Simulation summary

BaCu2GeS4 [P3121] by HSE06 hybrid DFT -> theoretical bandgap energy 2.44 eV [expt.: band gap 2.49 eV (UV-vis diffuse reflectance)]
Sn3ZrSe8 [P-3m1] by rVV10 -> theoretical bandgap energy 0.23 eV
MoCr5 [C2/m] by DFT-LDA -> theoretical bandgap energy 0.00 eV
MoAl2 [Cmmm] by DFT-LDA -> theoretical bandgap energy 0.00 eV [expt.: MoAl2 (phase not stated): band gap 0 eV (metallic, no gap)]
Hf2CuH2 [I4/mmm], on the lattice of Hf2PdH2 by DFT-LDA -> theoretical bandgap energy 0.00 eV
GaGe2Bi [I-42d], on the lattice of GaGe2Sb by N12 -> theoretical bandgap energy 0.00 eV
InGa3Te3Se [P3m1], (0001) biaxial strain, ε = +1.5% by DSH -> theoretical bandgap energy 1.23 eV
TaIrAl [I4mm] by HSE06 hybrid DFT -> theoretical bandgap energy 0.00 eV
Co2RhNi3Mg6 [Immm], (001) biaxial strain, ε = +2% by HSE06 hybrid DFT -> theoretical bandgap energy 0.00 eV
BiPTe2S [P2/m] by HSE06+D3(BJ) -> theoretical bandgap energy 0.23 eV
Hg5Se3Te2 [R3m], on the lattice of Cd5Se3Te2 by HSEsol+SOC -> theoretical bandgap energy 0.00 eV
La3As2Se [C2/m] by HSE06 hybrid DFT -> theoretical bandgap energy 0.00 eV
Na5Ga2 [R-3m], on the lattice of Na5Sn2 by HSE06 hybrid DFT -> theoretical bandgap energy 0.00 eV
silver tetracyanoborate [P-43m] by r²SCAN+rVV10 -> theoretical bandgap energy 4.57 eV
GaAl3N2P2 [Pm], +1.5% uniaxial strain along [001] by evGW@r²SCAN -> theoretical bandgap energy 2.03 eV
Nb3TeSe8 [C2/m] by HSE06+D3(BJ) -> theoretical bandgap energy 0.00 eV
SrMoSe4 [I41/a] by DFT (PBEsol) -> theoretical bandgap energy 0.22 eV
SbO2At [Cmcm], (001) biaxial strain, ε = +2% by HSE12s -> theoretical bandgap energy 0.00 eV
Mg2GeO4 [Fd-3m], -1% biaxial strain in the (001) plane by DFT (PBEsol) -> theoretical bandgap energy 3.30 eV [expt.: Mg2GeO4 (spinel, Fd-3m): optical gap 5.1 eV (film, spectroscopic ellipsometry)]
barium carbonate [R3m], (0001) biaxial strain, ε = +1% by HSEsol -> theoretical bandgap energy 6.39 eV
tetragonal YNbO4 [I41/a], -1.5% uniaxial strain along [001] by r²SCAN+D3(BJ) -> theoretical bandgap energy 4.33 eV [expt.: unstrained YNbO4 (monoclinic fergusonite, C2/c): band gap 4.55 eV (powder, UV-vis diffuse reflectance)]
BaSr3Mg2As4 [Cm], +1.5% strain along [001], no Poisson relaxation by DD-r²SCANH -> theoretical bandgap energy 1.97 eV
Na2CaHfTe4 [P2/m], external pressure of 2 GPa by mBJ -> theoretical bandgap energy 0.68 eV
ScPtAl [P-62m] by HISS+SOC -> theoretical bandgap energy 0.00 eV
Sn2PtS3Se3 [P3m1], uniaxial strain ε = -2.4% along [0001] by HSE06+D3(BJ) -> theoretical bandgap energy 0.66 eV
BaBi [P-6m2] by MVS -> theoretical bandgap energy 0.36 eV
RbBaSbCl6 [P312] by r²SCAN0 -> theoretical bandgap energy 5.31 eV
ordered W0.75Mo0.25 [Immm] by HSE06 hybrid DFT -> theoretical bandgap energy 0.00 eV
ReAlSi [P4/nmm] by evGW0@r²SCAN -> theoretical bandgap energy 0.47 eV
TiIrRhCd [I-4m2], keeping the TiIrRhIn lattice by HSE12 -> theoretical bandgap energy 0.00 eV
AlCoRhNi [Pmmm] by WC -> theoretical bandgap energy 0.00 eV
VB2 [R-3m], +1.6% uniaxial strain along [0001], other dimensions held by HSE06 hybrid DFT -> theoretical bandgap energy 0.00 eV [expt.: unstrained VB2 (phase not stated): band gap 0 eV (metallic, no gap)]